{"compound": "Y2Al2GeSi", "space_group": "No. 12", "method": "rev-vdW-DF2", "density of states within about 0.4 eV of the Fermi energy [states/eV per atom]": 0.316}
{"compound": "bcc elemental barium", "method": "PET-OMAD-S (machine-learned potential)", "cell volume per atom [Å³ per atom]": 58.3, "measured": "volume 63.44 Å³/atom (300 K, diffraction)"}
{"compound": "rock-salt magnesium monoxide", "system": "(110) facet, film thickness 10.5 Å", "method": "HSE03", "calculated energy band gap [eV]": 3.16, "measured": "bulk MgO (Fm-3m): band gap 7.8 eV (direct)"}
{"compound": "Cd2ZnTe3", "space_group": "P3m1", "system": "(11-20) surface, 4.6 Å film", "method": "DFT-PBE", "electron affinity (EA) [eV]": 3.41}
{"compound": "calcium magnesium iodide (CaMg2I6)", "system": "neutral magnesium vacancy in a sheet, 27-site supercell", "method": "DFT-PBEsol", "remark": "doubtful", "electron affinity (EA) [eV]": 4.62}
{"compound": "B2 rubidium chloride", "system": "(110) facet, film thickness 11.0 Å", "method": "LAK", "calculated lowest direct bandgap [eV]": 5.130, "measured": "bulk RbCl (NaCl structure, Fm-3m): band gap 8.5 eV"}
{"compound": "SnPtS4", "space_group": "C2/m", "system": "sheet, 1 layer", "method": "PBE+D3(BJ)", "electron affinity (EA) [eV]": 4.83}
{"compound": "TiMoS2Se2", "space_group": "No. 156", "method": "GFN1-xTB (tight binding)", "density of states within about 0.4 eV of the Fermi energy [states/eV per atom]": 0.502}
{"compound": "elemental iron (Fe)", "space_group": "No. 225", "system": "(111) facet, film thickness 5.9 Å", "method": "CHGNet 0.3.0 (machine-learned potential)", "E_surf [J/m^2]": 1.32, "measured": "Fe (phase not stated): mean surface energy 2 J/m² (high temperature, creep of wires)"}
{"compound": "Li2CuSb", "space_group": "F-43m", "system": "neutral Li vacancy (next to 4 Li and 4 Sb), 32-atom cell", "method": "DFT-PBEsol", "average outward breathing displacement of the defect's nearest neighbours [Å]": -0.167, "largest atomic shift in the host crystal [Å]": 0.302}
{"compound": "HfTiS4", "space_group": "P2/m", "system": "sheet, 2 layers", "method": "optB88-vdW", "ionization energy [eV]": 6.37}
{"compound": "cadmium magnesium zinc telluride (Cd2MgZnTe4)", "space_group": "No. 82", "method": "DFT-PBE", "ρ [g/cm³]": 5.037, "average distance from each atom to its closest neighbor [Å]": 2.748, "a-axis length [Å]": 6.480, "c-axis lattice parameter [Å]": 12.95, "average distance between Zn and its 4 nearest neighbours [Å]": 2.689, "average distance between Mg and its 4 nearest neighbours [Å]": 2.810}
{"compound": "Si4GeC3", "space_group": "No. 215", "system": "substitutional nitrogen on the germanium site, site fraction 1/4", "method": "DFT-PBE", "a-axis length [Å]": 4.605, "mean distance between the dopant and its 4 nearest neighbours [Å]": 1.943, "atomic volume change ΔΩ/Ω0 [%]": -5.851}
{"compound": "C15 CaPt2", "space_group": "Fd-3m", "method": "optB88-vdW", "density of states within about 0.4 eV of the Fermi energy [states/eV per atom]": 0.587}
{"compound": "HgZnSTe", "space_group": "No. 160", "method": "HSEsol", "calculated largest energy gap near the Fermi level [eV]": 0.535, "calculated electronic gap between occupied and empty levels [eV]": 0.535}
{"compound": "GeAsSe", "space_group": "Pnna", "method": "PBEsol+D3(BJ)", "remark": "doubtful", "direction-averaged hole mass mh (harmonic mean) [m0]": 2.461}
{"compound": "pyrite-type magnesium difluoride", "system": "(001) facet, film thickness 10.0 Å", "method": "r²SCAN+D4", "ionization energy [eV]": 8.69}
{"compound": "scandium gallium nitride (Sc5GaN6)", "space_group": "No. 12", "system": "(100) facet, film thickness 6.8 Å", "method": "DFT-PBE", "average distance from each atom to its closest neighbor [Å]": 2.175, "slab thickness between the outermost nuclei [Å]": 4.383, "shortest nearest-neighbor distance [Å]": 2.159}
{"compound": "molybdenum chromium carbide (MoCrC2)", "space_group": "No. 194", "method": "DFT-PBEsol", "density of states within about 0.4 eV of the Fermi energy [states/eV per atom]": 0.373}
{"compound": "sinoite (disilicon dinitride oxide)", "system": "neutral silicon vacancy, supercell size: 30 atoms, reference: pure elements", "method": "DFT-PBEsol", "E_f [eV]": 13.27}
{"compound": "InGaSeTe", "space_group": "No. 156", "method": "PBE+D3(BJ)", "c13 [GPa]": 12.82, "c33 [GPa]": 35.25, "c44 [GPa]": 11.81}
{"compound": "GaAlO3", "space_group": "R32", "system": "neutral Al vacancy, 40-atom cell", "method": "r²SCAN+D4", "net spin magnetization integrated over the cell [μB]": 3, "maximum local spin moment [μB]": 0.527}
{"compound": "theta-aluminum(III) oxide", "system": "substitutional nitrogen on the oxygen site (site 2 of 3), 5.56% N substitution", "method": "HSE06@PBE", "calculated electronic gap between occupied and empty levels [eV]": 3.546, "net spin magnetization integrated over the cell [μB]": 1, "maximum local spin moment [μB]": 0.281}
{"compound": "zirconium(IV) oxide (ZrO2)", "space_group": "No. 29", "system": "(100) facet, film thickness 8.0 Å", "method": "DFT (LDA)", "remark": "doubtful: it includes the strain energy of another functional's geometry", "E_surf [J/m^2]": 1.77, "measured": "ZrO2 (monoclinic, P21/c): mean surface energy 3.4 J/m² (surface enthalpy, anhydrous surface, averaged over facets, calorimetry on nanoparticles)"}
{"compound": "Cu4ZnHgSi2Se8", "space_group": "No. 5", "method": "PET-OMAD-S (machine-learned potential)", "bulk modulus K [GPa]": 68}
{"compound": "AlH3", "space_group": "Pnnm", "system": "neutral H vacancy (site 2 of 4), 48-atom cell, Al-rich", "method": "PET-OMat-S (machine-learned potential)", "E_f [eV]": 0.70}
{"compound": "aluminium nitride (AlN)", "space_group": "No. 216", "system": "(110) facet, film thickness 10.9 Å", "method": "DFT (LDA)", "ionization energy [eV]": 5.86, "measured": "AlN (P63mc): ionisation energy 9.5 eV (air-exposed epitaxial film, unchanged after sputter and anneal, synchrotron ARUPS)"}
{"compound": "tantalum niobium vanadium nitride (Ta2NbVN4)", "space_group": "No. 38", "method": "DFT (r2SCAN)", "average distance between V and its 6 nearest neighbours [Å]": 2.168}
{"compound": "rock-salt CsF", "space_group": "Fm-3m", "system": "(110) surface, 8.5 Å film", "method": "PET-MAD-S 1.6 (machine-learned potential)", "E_surf [J/m^2]": 0.30}
{"compound": "tungsten molybdenum oxide (WMoO4)", "space_group": "No. 187", "system": "neutral oxygen vacancy (next to 3 Mo), supercell size: 24 atoms, reference: pure elements", "method": "PBE+D3(BJ)", "E_f [eV]": 4.49}
{"compound": "Ti2SiGe", "space_group": "C2/m", "method": "MACE-MPA-0 (machine-learned potential)", "remark": "doubtful", "G_VRH [GPa]": 36.48, "VRH Young's modulus [GPa]": 99.19, "Poisson's ratio from the Hill-averaged bulk and shear moduli": 0.360}
{"compound": "lutetium oxide fluoride (LuOF)", "space_group": "No. 166", "system": "(0001) facet, film thickness 12.4 Å", "method": "DFT (r2SCAN)", "electron affinity (EA) [eV]": 1.70}